First-principles data

When AuCu4In in Cmmm is calculated with HSEsol, the density of states within about 0.2 eV of the Fermi level is 0.243 states/eV per atom. When La₂Ir₃GaSi₄ in P4̄m2 (at p = 1.5 GPa) is calculated with LAK, the density of states within about 0.2 eV of the Fermi level is 0.571 states/eV per atom. When Ca₂Cu₃AlSn₄ in P4̄m2 (in the unit cell of Ca₂Cu₃AlGe₄) is calculated with r2SCAN, the density of states within about 0.2 eV of the Fermi level is 0.177 states/eV per atom. We ran HSE12 on Ru₂NiAl₃ in P4/mmm and found that its density of states within about 0.2 eV of the Fermi level is 0.208 states/eV per atom. When BaLaMn₂S₅ in P4/mmm is calculated with PBEsol+SOC, the density of states within about 0.2 eV of the Fermi level is 0.347 states/eV per atom, the largest spin moment on one atom is 3.692 μB and the largest orbital moment on one atom, in size is 0.003 μB. We ran r2SCAN+rVV10 on Ti₃SbO₂ in P3̄m1 and found that its density of states within about 0.2 eV of the Fermi level is 0.778 states/eV per atom. We ran PBEsol on MoIr₃ in P6₃/mmc (under uniaxial strain of +3% in the [11̄00] direction) and found that its density of states within about 0.2 eV of the Fermi level is 0.612 states/eV per atom, its energy relative to the unstrained cell is 20.22 meV/atom and its uniaxial stress, positive in tension is 15.04 GPa. We ran r2SCAN+SOC on CuAu-type NiPt (under +1.5% shear between [001] and [100]) and found that its density of states within about 0.2 eV of the Fermi level is 1.032 states/eV per atom, its largest spin moment on one atom is 0.888 μB and its largest orbital moment on one atom, in size is 0.096 μB. In experiments on unstrained Ni0.5Pt0.5 (alloy, Fm-3m), the ordered moment is 0.28 μB (for Ni, magnetic diffuse neutron scattering). When FePdS₂ in P6̄m2 (at p = 4 GPa) is calculated with r2SCAN, the density of states within about 0.2 eV of the Fermi level is 0.530 states/eV per atom, the mean Fermi velocity is 3.963 10⁵ m/s, the spin polarisation near the Fermi level is 31.52 % and the largest spin moment on one atom is 2.478 μB. We ran PBEsol on MgHf₃Pt₂ in P4/mmm and found that its density of states within about 0.2 eV of the Fermi level is 0.776 states/eV per atom, its shear modulus (Hill average) is 43.18 GPa, its Young's modulus (Hill average) is 117.4 GPa, its elastic constant C11 is 195.2 GPa, its elastic constant C12 is 143.5 GPa and its elastic constant C13 is 108.7 GPa. We ran PBEsol on V₆CrRu in Cmmm (at p = 10 GPa) and found that its density of states within about 0.2 eV of the Fermi level is 0.982 states/eV per atom. When B2 FeAl is calculated with WC, the density of states within about 0.2 eV of the Fermi level is 1.102 states/eV per atom, the mean Fermi velocity is 3.159 10⁵ m/s, the spin polarisation near the Fermi level is -76.82 % and the largest spin moment on one atom is 0.710 μB. Experimentally, FeAl (Pm-3m) has an ordered moment of 0 μB (for Fe). When Ta₂NbMo₆ in C2/m is calculated with HSE06, the density of states within about 0.2 eV of the Fermi level is 0.400 states/eV per atom. We ran LDA on VAsSiO in Pmma and found that its density of states within about 0.2 eV of the Fermi level is 0.560 states/eV per atom, its spin polarisation near the Fermi level is 30.33 % and its largest spin moment on one atom is 1.263 μB. When Ru₅Co₂Ni in R3̄m is calculated with PBEsol, the density of states within about 0.2 eV of the Fermi level is 1.348 states/eV per atom, the spin polarisation near the Fermi level is 1.03 % and the largest spin moment on one atom is 0.975 μB. We ran LAK on Ba2TiTaO6 in Fm-3m and found that its density of states within about 0.2 eV of the Fermi level is 0.237 states/eV per atom.